{"compound": "PdFe2Ti", "space_group": "P4mm, #99", "method": "PBE", "atomic volume [Å³ per atom]": 14}
{"compound": "Co3Ti3Ge2Si", "space_group": "P-6, #174", "method": "PBEsol", "atomic volume [Å³ per atom]": 13}
{"compound": "TaBiBa2O6", "space_group": "C2/m, #12", "method": "PBE", "atomic volume [Å³ per atom]": 16}
{"compound": "ordered Sn0.375Si0.125Ge0.5", "space_group": "P3m1, #156", "system": "+1% uniaxial strain along [0001]", "method": "PBE", "atomic volume [Å³ per atom]": 28}
{"compound": "SnPbAu2O4", "space_group": "P-3m1, #164", "system": "at 2.5 GPa", "method": "PBE", "atomic volume [Å³ per atom]": 17}
{"compound": "TiSnPb2O6", "space_group": "Pmm2, #25", "method": "SevenNet-l3i5+D3(BJ) (machine-learned potential)", "atomic volume [Å³ per atom]": 13}
{"compound": "MnP-type PdSi", "space_group": "Pnma", "method": "LDA", "atomic volume [Å³ per atom]": 14, "experimental value": "volume = 14.51 Å³/atom (diffraction)"}
{"compound": "Mo2WTiSe6Te2", "space_group": "Cm, #8", "method": "PBE+D3(BJ)", "atomic volume [Å³ per atom]": 21}
{"compound": "CuCoSi2As2", "space_group": "R3m, #160", "method": "SevenNet-l3i5 (machine-learned potential)", "atomic volume [Å³ per atom]": 15}
{"compound": "Sn2CGe", "space_group": "P63mc", "method": "MACE-MPA-0 (machine-learned potential)", "atomic volume [Å³ per atom]": 22}
{"compound": "CdI2-type tin diselenide", "system": "+1.2% biaxial strain in the (0001) plane", "method": "revPBE+D3(BJ)", "atomic volume [Å³ per atom]": 25, "experimental value": "unstrained SnSe2 (P-3m1): volume = 25.74 Å³/atom (diffraction)"}
{"compound": "lanthanum ferrite (LaFeO3)", "space_group": "Pnma, #62", "method": "PBEsol", "atomic volume [Å³ per atom]": 11, "experimental value": "volume = 12.11 Å³/atom (diffraction)"}
{"compound": "AlGa3N3P", "space_group": "P3m1, #156", "method": "PBEsol", "atomic volume [Å³ per atom]": 13}
{"compound": "Cu", "space_group": "Fm-3m", "system": "+1.6% uniaxial strain along [110]", "method": "PBE", "atomic volume [Å³ per atom]": 12, "experimental value": "unstrained Cu (Fm-3m): volume = 11.60 Å³/atom (diffraction)"}
{"compound": "ordered Mg0.5Zn0.5Se", "space_group": "R-3m, #166", "system": "-2% uniaxial strain along [0001]", "method": "PBE", "atomic volume [Å³ per atom]": 20}
{"compound": "Nb3Ag2S6Te", "space_group": "Amm2, #38", "system": "-1.5% biaxial strain in the (001) plane", "method": "PET-OMAD-S (machine-learned potential)", "atomic volume [Å³ per atom]": 19}